First-principles data

Calculations on tetragonal SrCu2Zn9 (space group I41/amd) with DFT (r2SCAN) yield a computed bandgap of 0.0 eV. Calculations on triclinic K2B4O5(OH)4·H2O (space group P-1) with hybrid DFT (HSE06) yield a computed bandgap of 7.1 eV. With hybrid DFT (HSE06), we obtain for monoclinic RhSi29N40 (space group Pm) a computed bandgap of 1.7 eV. With r²SCANh, we obtain for tetragonal Ba8CaZn7As8F8 (space group I-4m2) a computed bandgap of 1.5 eV. With DFT (r2SCAN), we obtain for rhombohedral Y8Zr24BN32 (space group R3m) (non-spin-polarized) a computed bandgap of 0.0 eV. With r²SCAN+rVV10, we obtain for tetragonal Ag3InGa2Se6 (space group I-4) a computed bandgap of 0.7 eV. Calculations on monoclinic InGa2AlO6 (space group C2/c) with G0W0 with spin-orbit coupling yield a computed bandgap of 4.6 eV. Measurements on CsYCdSe3 (Cmcm) find an optical gap of 2.54 eV (for light along the 11.1 Å axis, at an unstated temperature, by optical absorption, on a single crystal). With DD-RSH-CAM with spin-orbit coupling, we obtain for orthorhombic CsYCdSe3 (space group Cmcm) a computed bandgap of 3.7 eV. Calculations on monoclinic Al2Si2O7 (space group C2/c) with GW (G₀W₀@r²SCAN) yield a computed bandgap of 8.9 eV. With DD-RSH-CAM with spin-orbit coupling, we obtain for orthorhombic Ca3AlAs3 (space group Pnma) a computed bandgap of 1.4 eV. With rev-vdW-DF2, we obtain for trigonal HgRe2O8 (space group P-3m1) a computed bandgap of 3.4 eV. With hybrid DFT (HSE06), we obtain for Ge2SiS6 (space group C2/c) a computed bandgap of 2.8 eV. With r²SCANh, we obtain for triclinic Y17GaIr6O36 (space group P1) a computed bandgap of 3.4 eV. Calculations on Mg15In8SnP8N32 (space group P1) with G0W0 with spin-orbit coupling yield a computed bandgap of 2.0 eV. Calculations on monoclinic BiGe3Te6 (space group P21/m) with hybrid DFT (HSE06) yield a computed bandgap of 0.0 eV. Calculations on AgCdGaTe3 (space group C2221) with G0W0 with spin-orbit coupling yield a computed bandgap of 1.1 eV. With hybrid DFT (HSE06), we obtain for monoclinic Sr2GdOsO6 (space group C2/m) a computed bandgap of 2.2 eV. With DFT (r2SCAN), we obtain for orthorhombic BaPt3Al5 (space group Cmcm) a computed bandgap of 0.0 eV. Experimentally, SrGeO3 (C2/c) has a band gap of 5.2 eV (optical transmission). With hybrid DFT (HSE06), we obtain for pseudowollastonite-type SrGeO3 a computed bandgap of 5.2 eV. With DFT (r2SCAN), we obtain for monoclinic Tb2Ir2Hg (space group C2/c) (remark: 4f levels left out) a computed bandgap of 0.0 eV. With DFT (r2SCAN), we obtain for Y15SnSi16 (space group Cmm2) a computed bandgap of 0.0 eV. With hybrid DFT (HSE06), we obtain for rhombohedral ZnCoF6 (space group R-3) a computed bandgap of 2.5 eV. With DFT (r2SCAN), we obtain for Y8N (space group P-3m1) (no spin) a computed bandgap of 0.0 eV. With hybrid DFT (HSE06), we obtain for orthorhombic ZrSnSe4 (space group Imm2) a computed bandgap of 1.2 eV.